When a (110)-oriented tetragonal TiWRu2 surface [No. 123] (10.4 Å slab) is calculated with PBEsol, the work function is 4.7 eV.
When a (100)-oriented monoclinic TiAl4 surface [No. 12] (10.9 Å slab) is calculated with LDA, the work function is 4.5 eV.
When the (100) surface of CaNiGeH [P4/nmm] (3.9 Å film) is calculated with PBEsol, the surface energy is 1.1 J m-2.
We ran PBEsol on the (100) surface of Ti3CN2 [C2/m] (4.5 Å film) and found that its work function is 3.9 eV.
When a sheet of 4H-SnSe2 [P63mc] (3 layers) is calculated with PBE+D3(BJ) (remark: doubtful), the E_vac − E_VBM is 5.9 eV.
When neutral V_Pt (site 1 of 2) in monoclinic BaSrPt2Sb6 [No. 5] (30-atom supercell, elemental reference states) is calculated with PBEsol (remark: doubtful: it includes the strain energy of another functional's geometry), the formation enthalpy is 0.9 eV.
When a two-dimensional (2D) nanosheet of monoclinic chromium(III) chloride (2 ML) is calculated with rev-vdW-DF2 (remark: doubtful), the hole effective mass (harmonic mean over directions) is 2.543 mₑ.
We ran rigid-ion Morse (force field) on monoclinic Mg3ZnSi4O12 [No. 5] and found that its Debye temperature (elastic) is 615.4 K.
We ran r2SCAN on Zn_Ni (site 3 of 3) in trigonal CuNiS2 [No. 156] (substituted fraction x = 1/9) and found that its density of states N(E) averaged over approximately EF ± 0.4 eV is 0.451 states/eV per atom.
When a two-dimensional (2D) nanosheet of trigonal ordered Hf0.75Ti0.25S2 [No. 164] (2 ML) is calculated with PBE+D3(BJ), the mean nearest-neighbor separation is 2.481 angstrom, the thickness t measured between outermost atomic centres is 8.676 angstrom and the mean interlayer spacing ⟨d⟩ is 5.721 angstrom.
When HgMg5S4Se2 [Cm] is calculated with r2SCAN, the mean Mg–neighbor distance (4 nearest neighbors) is 2.494 angstrom.
In experiments on GaSe (phase not stated), the electron affinity is 3.35 eV. We ran PBEsol+D3(BJ) on a two-dimensional (2D) nanosheet of 3R-gallium selenide (1 layer thick) and found that its CBM depth below vacuum is 3.6 eV.
We ran r2SCAN on a (001)-oriented NaCl-type thorium monoantimonide surface (15.7 Å slab) and found that its surface energy is 0.7 J m-2.
We ran HSE06@PBE on a sheet of B2CSe [R3m] (3 layers) (remark: doubtful) and found that its E_vac − E_VBM is 4.2 eV.
When a (010)-oriented orthorhombic TiTaAl4 surface [No. 38] (3.9 Å slab) is calculated with PBE, the work function is 3.9 eV.
We ran PBEsol on IrPtSi2 [Pmn21] and found that its average volume per atom is 14 A^3/atom.
Measurements on Co (Fm-3m) find a saturation moment per atom of 1.7 μB (fcc, bulk phase value). When fcc cobalt is calculated with PBEsol, the net magnetization is 1.6 μB/atom.
We ran HSE06@PBE on trigonal ordered Mg0.5Hg0.5Se [No. 156] and found that its calculated widest band gap in the vicinity of the Fermi level is 1.289 eV and its calculated E_LUMO − E_HOMO is 1.289 eV.
In the lab, YN (Fm-3m) shows a band gap of 1.5 eV. We ran HSE06 on rock-salt YN [Fm-3m] and found that its calculated band gap is 1.1 eV.
When neutral V_Mo in trigonal MoTaS2Se2 [No. 156] (24-atom supercell, elemental reference states) is calculated with WC (remark: doubtful: it includes the strain energy of another functional's geometry), the formation enthalpy is 5.4 eV.
When monoclinic BaSrAl7Ga [No. 8] is calculated with PBE+D3(BJ), the calculated band gap is 0.0 eV.
When a two-dimensional (2D) nanosheet of orthorhombic ZrTe5 (zirconium pentatelluride) [No. 63] (1 layer thick) is calculated with PBE+D3(BJ), the cleavage energy is 0.4 J m-2.
When monoclinic Na2Bi2S3Te [No. 8] is calculated with PET-MAD-S 1.6 (machine-learned potential), the formation energy per atom is -0.8 eV/atom.
We ran PBE on neutral V_K (15-fold site) in tetragonal K5Te3 [No. 87] (32-atom host supercell, K-rich regime) and found that its formation enthalpy is 2.3 eV.
We ran PBE on neutral V_Mo in tetragonal MoGeSi [No. 107] (27-atom supercell) and found that its density of states N(E) averaged over approximately EF ± 0.4 eV is 0.195 states/eV per atom.
When a (100)-oriented tetragonal CoAuPb4 surface [No. 97] (13.8 Å slab) is calculated with PBEsol, the density of states N(E) averaged over approximately EF ± 0.2 eV is 0.667 states/eV per atom.
Measurements on ZnTe (F-43m) find an electron affinity of 3.53 eV. We ran LDA on a (11-20)-oriented wurtzite zinc telluride surface [No. 186] (8.7 Å slab) and found that its CBM depth below vacuum is 3.7 eV.
We ran r2SCAN on a (100)-oriented tetragonal Li2Sn5 surface [No. 127] (5.1 Å slab) (remark: doubtful: it includes the strain energy of another functional's geometry) and found that its surface energy is 0.5 J m-2.
When Nd_La in anti-ThCr2Si2-type La2BiO2 (substituted fraction x = 1/10) is calculated with PBEsol (remark: doubtful: the run may have ended in a false, metastable or unconverged electronic or spin state), the substitution energy is 0.7 eV.
We ran PBEsol on orthorhombic LaFe2AsN [No. 63] and found that its average volume per atom is 14 A^3/atom.
When tetragonal Y2BiO2 [No. 139] is calculated with PBEsol, the density of states N(E) averaged over approximately EF ± 0.4 eV is 0.123 states/eV per atom.
When a (11-20)-oriented hexagonal ZrMoN2 surface [No. 187] (7.5 Å slab) is calculated with LDA (remark: doubtful: it includes the strain energy of another functional's geometry), the surface energy is 2.2 J m-2.